Ba2Bi3 (Immm): calculated and measured properties

### Superconducting temperature
| source | value | notes |
|---|---|---|
| lab | 4.4 K | - |
| PBEsol+SOC, by McMillan's formula | 1.5 K | calculated |
| PBEsol+SOC | 1.3 K | calculated |
| isotropic Eliashberg theory in PBEsol | 3.3 K | calculated |
| anisotropic Eliashberg theory in PBEsol | 3.6 K | calculated |
| PBEsol+SOC, by Allen and Dynes formula | 1.5 K | calculated |

### Volume
| source | value | notes |
|---|---|---|
| lab | 38.43 Å³/atom | 293 K, diffraction |
| MACE-MPA-0 (machine-learned potential) | 39.69 Å³/atom | calculated |
| r2SCAN+D3(BJ) | 38.54 Å³/atom | calculated |
| hybrid DFT (HSE06) | 38.95 Å³/atom | calculated |
| DFT (PBE) | 39.74 Å³/atom | calculated |
| DFT (PBEsol) | 37.55 Å³/atom | calculated |
| PET-OMat-S (machine-learned potential) | 39.8 Å³/atom | calculated |
| r2SCAN+rVV10 | 38.51 Å³/atom | calculated |
| DFT (r2SCAN) | 39.35 Å³/atom | calculated |
| the learned potential PET-MAD, at its own relaxed structure and not DFT's | 39.22 Å³/atom | calculated |

### Band gap
| source | value | notes |
|---|---|---|
| lab | 0 eV | a metal, no gap |
| revPBE+D3(BJ) | 0.00 eV | calculated |
| LDA (VWN) | 0.00 eV | calculated |
| WC | 0.00 eV | calculated |
| DFT (r2SCAN) | 0.00 eV | calculated |
| PBEsol+SOC | 0.00 eV | calculated |
| DFT (LDA) | 0.00 eV | calculated |
| DFT (PBEsol) | 0.00 eV | calculated |
| v2-sregTM | 0.00 eV | calculated |
| DFT (PBE) | 0.00 eV | calculated |
| r2SCAN+D3(BJ) | 0.00 eV | calculated |
| hybrid DFT (HSE06) | 0.00 eV | calculated |
| r2SCAN+rVV10 | 0.00 eV | calculated |